Simulation summary

Compound & Symmetry & System & experiment & Theory & Result \\
\hline
Cu3AsS3Se & No. 39 & - & - & r2SCAN-L & theoretical energy band gap 0.00 eV \\
CB4Cl6O & No. 160 & at a pressure of 0.5 GPa & CB4Cl6O (R3m) at ambient pressure: volume 22.69 Å³/atom (292 K, diffraction) & HSE06+D3 & cell volume per atom 21.5 Å^3/atom \\
ordered Ba0.5Sr0.5MgZnN2 & No. 38 & - & - & r2SCAN & crystal density 4.361 g/cc; mean distance to the closest neighbouring atom 1.993 Å; lattice parameter a 5.350 Å; lattice parameter b 5.347 Å; c lattice constant 12.25 Å; mean first-shell distance at the Mg site 2.497 Å \\
VCo3B2 & No. 191 & - & - & PET-OMat-S (machine-learned potential) & formation energy from the elements -0.24 eV per atom \\